Computed values

TiO (space group P-62m) by DFT-r2SCAN => cell parameter a 4.978 Å, unit-cell parameter c 2.868 Å, mass per unit volume 5.170 g/cm³, mean NN distance 2.008 Å, shortest center-to-vertex distance in the Ti coordination polyhedron 1.963 Å, distance from Ti to its farthest first-shell neighbor 2.097 Å; vs experiment: a = 4.994, c = 2.877 Å (single crystal, X-ray diffraction); TiO (cubic, Fm-3m): density = 4.93 g/cm³
Pb2Sn2STe3 (space group P4/mmm) by DFT-r2SCAN => cell parameter a 4.497 Å, unit-cell parameter c 12.60 Å, mass per unit volume 6.951 g/cm³, mean NN distance 3.078 Å
ordered In₀.₄Ga₀.₆P₀.₈Sb₀.₂ (space group R3m), -4.5% uniaxial strain along [11-20] by DFT-r2SCAN => cell parameter a 4.083 Å, unit-cell parameter c 50.51 Å, mass per unit volume 4.828 g/cm³, mean NN distance 2.417 Å, shortest center-to-vertex distance in the In coordination polyhedron 2.501 Å, distance from In to its farthest first-shell neighbor 2.558 Å
Ga (space group R3̄m), -2.25% biaxial strain in the (0001) plane by DFT-r2SCAN => cell parameter a 6.839 Å, unit-cell parameter c 18.57 Å, mass per unit volume 5.540 g/cm³, mean NN distance 2.498 Å, shortest center-to-vertex distance in the Ga coordination polyhedron 2.400 Å, distance from Ga to its farthest first-shell neighbor 2.665 Å; vs experiment: unstrained Ga (complex, Cmce): density = 5.91 g/cm³ (298 K)
Fe₅Co₂Ni (space group I4/mmm), +2% biaxial strain in the (001) plane by DFT-r2SCAN => cell parameter a 5.797 Å, unit-cell parameter c 5.579 Å, mass per unit volume 8.074 g/cm³, mean NN distance 2.479 Å, shortest center-to-vertex distance in the Ni coordination polyhedron 2.479 Å, distance from Ni to its farthest first-shell neighbor 2.479 Å
In3GaAl3P7 (space group R3m) by DFT-HSE06 => cell parameter a 3.994 Å, unit-cell parameter c 68.66 Å, mass per unit volume 3.738 g/cm³, mean NN distance 2.409 Å, shortest center-to-vertex distance in the P coordination polyhedron 2.356 Å, distance from P to its farthest first-shell neighbor 2.555 Å
ordered Pd₄Te₀.₅Se₀.₅ (space group C2), +2% biaxial strain in the (001) plane by DFT-r2SCAN => cell parameter a 9.990 Å, cell length b 5.012 Å, unit-cell parameter c 8.051 Å, mass per unit volume 10.83 g/cm³, mean NN distance 2.569 Å, shortest center-to-vertex distance in the Se coordination polyhedron 2.439 Å
ordered Sn₂.₅Si₀.₅C₂ (space group R3m) by r2SCAN+rVV10 => cell parameter a 3.117 Å, unit-cell parameter c 60.92 Å, mass per unit volume 6.509 g/cm³, mean NN distance 2.207 Å, shortest center-to-vertex distance in the C coordination polyhedron 1.506 Å, distance from C to its farthest first-shell neighbor 1.870 Å
Sr₂Zn₂As₃ (space group C2/m) by DFT-r2SCAN => cell parameter a 16.29 Å, cell length b 4.282 Å, unit-cell parameter c 11.97 Å, mass per unit volume 5.241 g/cm³, mean NN distance 2.699 Å, cell angle beta (conventional cell) 126.3 °; vs experiment: a = 16.212, b = 4.275, c = 11.955 Å (on the paper's own axes)
Ta (space group Fd-3m) by DFT-r2SCAN => cell parameter a 7.646 Å, mass per unit volume 16.13 g/cm³, mean NN distance 2.859 Å; vs experiment: Ta (Im-3m): density = 16600 kg/m³, or 16.6 g/cm³ (at STP)
Ti₃VC₃N (space group R3m) by DFT-r2SCAN => cell parameter a 3.013 Å, unit-cell parameter c 29.43 Å, mass per unit volume 5.267 g/cm³, mean NN distance 2.114 Å
Ag₄Cu₃Al (space group I4/mmm), +1.2% uniaxial strain along [001] by DFT-r2SCAN => cell parameter a 3.938 Å, unit-cell parameter c 15.29 Å, mass per unit volume 9.088 g/cm³, mean NN distance 2.727 Å, shortest center-to-vertex distance in the Ag coordination polyhedron 2.715 Å, distance from Ag to its farthest first-shell neighbor 2.785 Å
La₄Ir₃Sn (space group Pmm2), at 3 GPa by DFT-r2SCAN => cell parameter a 4.200 Å, cell length b 4.446 Å, unit-cell parameter c 10.73 Å, mass per unit volume 10.37 g/cm³, mean NN distance 2.817 Å, average of the 2 shortest interatomic distances from the Sn site 2.742 Å
NiIrCu₆ (space group P4/mmm) by DFT-r2SCAN => cell parameter a 5.159 Å, unit-cell parameter c 3.535 Å, mass per unit volume 11.15 g/cm³, mean NN distance 2.522 Å, shortest center-to-vertex distance in the Ni coordination polyhedron 2.504 Å, distance from Ni to its farthest first-shell neighbor 2.580 Å
Sr3CaAu6Ag2 (space group F222), at 1 GPa by DFT-r2SCAN => cell parameter a 7.565 Å, cell length b 9.494 Å, unit-cell parameter c 16.34 Å, mass per unit volume 9.624 g/cm³, mean NN distance 2.893 Å, shortest center-to-vertex distance in the Ca coordination polyhedron 3.244 Å
Gd15GaAl4 (space group R3) by PBE+U => cell parameter a 11.85 Å, unit-cell parameter c 14.26 Å
AgCu₂S₂O₁₀ (space group C2/m), at 7.5 GPa by DFT-r2SCAN (remark: doubtful: a label or description may not fit the structure that was computed) => cell parameter a 7.450 Å, cell length b 6.271 Å, unit-cell parameter c 7.556 Å, mass per unit volume 4.755 g/cm³, mean NN distance 1.559 Å, shortest center-to-vertex distance in the Ag coordination polyhedron 2.175 Å
Ce3Co2Zn2 (space group C2/m), at 6 GPa by DFT-r2SCAN => cell parameter a 11.01 Å, cell length b 3.245 Å, unit-cell parameter c 7.348 Å, mass per unit volume 8.738 g/cm³, mean NN distance 2.520 Å, shortest center-to-vertex distance in the Ce coordination polyhedron 2.552 Å
CdZnSnO₄ (space group Pmma) by DFT-r2SCAN => cell parameter a 6.186 Å, cell length b 3.262 Å, unit-cell parameter c 8.966 Å, mass per unit volume 6.618 g/cm³, mean NN distance 2.035 Å, shortest center-to-vertex distance in the Sn coordination polyhedron 1.979 Å
Ti₃AlC (space group Pm3̄m) by DFT-r2SCAN => cell parameter a 4.167 Å, mass per unit volume 4.190 g/cm³, mean NN distance 2.256 Å; vs experiment: a = 4.156 Å (perovskite)
NiZn₇ (space group Fm3̄m), -2.4% biaxial strain in the (111) plane by DFT-r2SCAN => cell parameter a 7.446 Å, mass per unit volume 8.317 g/cm³, mean NN distance 2.593 Å, shortest center-to-vertex distance in the Ni coordination polyhedron 2.593 Å, distance from Ni to its farthest first-shell neighbor 2.672 Å, ε_⊥ (normal to the (111) plane) 2.012 %
BaPdZn₃ (space group Pm3̄m), at 4 GPa by DFT-r2SCAN => cell parameter a 4.797 Å, mass per unit volume 6.617 g/cm³, mean NN distance 2.597 Å, shortest center-to-vertex distance in the Zn coordination polyhedron 2.399 Å, distance from Zn to its farthest first-shell neighbor 2.399 Å, (V − V_0)/V_0 -5.652 %
ordered Si₀.₅Ge₀.₄Sn₀.₁ (space group Imm2), at 2 GPa by DFT-HSE06 => cell parameter a 3.950 Å, cell length b 3.954 Å, unit-cell parameter c 28.02 Å, mass per unit volume 4.171 g/cm³, mean NN distance 2.402 Å, shortest center-to-vertex distance in the Ge coordination polyhedron 2.395 Å
Hf2Ti2Mn3Ir (space group Pmmm) by DFT-PBEsol => cell parameter a 3.074 Å, cell length b 4.342 Å, unit-cell parameter c 8.675 Å, mass per unit volume 11.61 g/cm³, mean NN distance 2.630 Å, shortest center-to-vertex distance in the Mn coordination polyhedron 2.588 Å